Simulation summary

[M05] GaMg₂PN₄ (space group Pmn2₁), under biaxial strain of +0.8% in the (001) plane: calculated minimum vertical band gap = 5.148 eV
[AM05] CdTi₂ (space group I4/mmm): enthalpy of formation = -0.14 eV atom⁻¹
[HSE06] SnNi₄Lu (space group Cmmm): atomic volume = 14.8 Å^3/atom; vs lab value: SnNi4Lu (F-43m): volume 14.18 Å³/atom (diffraction)
[PET-OMat-S (machine-learned potential)] PbRh₅CoMo (space group Pmmm): frequency of the lowest Γ-point optical mode (negative values denote imaginary frequencies) = 89.31 cm-1
[r²SCAN] GaAl₂Lu₂N₅ (space group R3̄m): mh* (harmonic average over directions) = 0.537 m_0
[HSE06] Ca₂S₃O₃ (space group C2): effective mass of electrons = 0.74 m_0
[PET-OMat-S (machine-learned potential)] In₂Zn₂SrBa (space group P3̄m1): enthalpy of formation = -0.35 eV atom⁻¹
[PBEsol] Sn₃Pb₃Se₂Te₄ (space group C2/m), under biaxial strain of -1.5% in the (010) plane (remark: doubtful: differences from other cells or methods may come from unequal k-meshes, smearings or other settings; without LO-TO splitting): maximum zone-center phonon frequency (no LO-TO splitting) = 126 cm-1
[r2SCAN+rVV10] Ge₃SSe₂ (space group C2/c): atomic volume = 21.0 Å^3/atom
[r²SCAN] BaSbAs (space group Amm2), at 4.5 GPa: distance from Sb to its farthest first-shell neighbor = 3.570 angstrom, volume change = -9.587 %
[r²SCAN] YLi₂RbCl₆ (space group R3̄), at 4 GPa: lattice constant a = 6.288 angstrom, lattice constant c = 21.73 angstrom, density = 2.685 g/cm^3, average nearest-neighbor distance = 2.520 angstrom, min. Rb–1NN distance = 3.053 angstrom, distance from Rb to its farthest first-shell neighbor = 3.053 angstrom
[LDA] CuAuV₃ (space group I4mm): atomic volume = 13.1 Å^3/atom
[PBEsol] GaAl4N5 (space group Immm), +3% uniaxial strain along [010]: atomic volume = 8.6 Å^3/atom
[r2SCAN+rVV10] 2H-MoTe2 (space group P63/mmc), +2% uniaxial strain along [11-20]: lattice constant c = 14.15 angstrom, density = 7.458 g/cm^3, average nearest-neighbor distance = 2.718 angstrom, min. Mo–1NN distance = 2.718 angstrom, distance from Mo to its farthest first-shell neighbor = 2.735 angstrom, average lateral strain = -0.452 %; vs lab value: unstrained MoTe2 (P63/mmc): density 7.7 g/cm³; unstrained MoTe2 (P63/mmc): a = 3.52, c = 13.91 Å (single crystal, 100 K, single-crystal X-ray diffraction)
[r²SCAN] Ni₃CoSi₈ (space group Pm3̄m): lattice constant a = 5.351 angstrom, density = 4.981 g/cm^3, average nearest-neighbor distance = 2.305 angstrom, min. Si–1NN distance = 2.300 angstrom, distance from Si to its farthest first-shell neighbor = 2.323 angstrom
[PBEsol] TaLuS₄ (space group C2/c), +1.5% strain applied along the [001] axis: calculated minimum vertical band gap = 0.420 eV
[HSE06+D3] SiSSe (space group Ima2), at 4 GPa: calculated bandgap energy = 2.78 eV
[HISS] Al₃In₄As₂Sb₅ (space group R3m), +2% strain applied along the [0001] axis: calculated minimum vertical band gap = 0.387 eV, elastic strain energy = 3.813 meV/atom, uniaxial stress (tension positive) = 2.023 GPa
[HSE06] AlGaSc₃N₅ (space group I4mm): density = 4.801 g/cm^3, average nearest-neighbor distance = 2.120 angstrom, lattice constant a = 3.098 angstrom, lattice constant c = 21.74 angstrom, average distance from the Ga site to its 6 nearest neighbors = 2.191 angstrom
[r²SCAN] 1T-VTe2 (space group P-3m1), +2.25% shear strain between [1-100] and [11-20]: electronic DOS in a window of about ±0.2 eV centered on the Fermi energy = 0.510 states/eV per atom, Fermi-surface average of vF = 3.161 10⁵ m/s, degree of spin polarisation around EF = 59.95 %, maximum atom-resolved spin moment = 1.637 Bohr magnetons
[r²SCAN] cubic Cu₃N, under biaxial strain of +2.4% in the (110) plane, other dimensions fixed (remark: without LO-TO splitting): maximum zone-center phonon frequency (no LO-TO splitting) = 632 cm-1; vs lab value: Cu3N (cubic anti-ReO3, Pm-3m): highest zone-centre phonon 629.1 cm⁻¹ (film, FTIR reflectivity and transmissivity)
[vdW-DF-cx] TiZrCa₂N₄ (space group P4mm): calculated minimum vertical band gap = 0.992 eV
[PET-OMat-S (machine-learned potential)] MoTa₇ (space group Cmmm), under biaxial strain of -2.4% in the (010) plane: elastic strain energy = 13.32 meV/atom, mean in-plane stress σ∥ (positive = tensile) = -5.297 GPa
[PBEsol] SnAgNaMgS₄ (space group I4̄), +0.8% strain applied along the [001] axis: elastic strain energy = 0.096 meV/atom, uniaxial stress (tension positive) = 0.161 GPa
[HSE06] CuNiAs₂ (space group P3̄m1): enthalpy of formation = -0.19 eV atom⁻¹
[HSE06] WTaSi₂C₄ (space group P3m1): enthalpy of formation = 0.11 eV atom⁻¹
[PBEsol] Cs₃ClBr₂ (space group P3̄m1): G_VRH = 6.02 GPa, Young's modulus E in the Hill approximation = 15.69 GPa, elastic constant C11 = 20.92 GPa, elastic constant C12 = 7.71 GPa, elastic constant C13 = 11.09 GPa
[r2SCAN+D3(BJ)] Al₂S₂Se (space group C2/m): mh* (harmonic average over directions) = 0.656 m_0
[vdW-DF2] MgBa₂SbO₆ (space group Fm3̄m) (remark: without LO-TO splitting): maximum zone-center phonon frequency (no LO-TO splitting) = 613 cm-1
[TM] AlNi₂Fe₂ (space group R3̄m): calculated bandgap energy = 0.00 eV
[r²SCAN] ZnZrF6 (space group R-3): ⟨ε∞⟩ = 2.118, directionally averaged long-wavelength refractive index = 1.455, double refraction (ne − no) = 0.000
[HSE06] IrMo₇ (space group Pm3̄), in the unit cell of Ta₇Ir (remark: doubtful): electronic DOS in a window of about ±0.2 eV centered on the Fermi energy = 0.846 states/eV per atom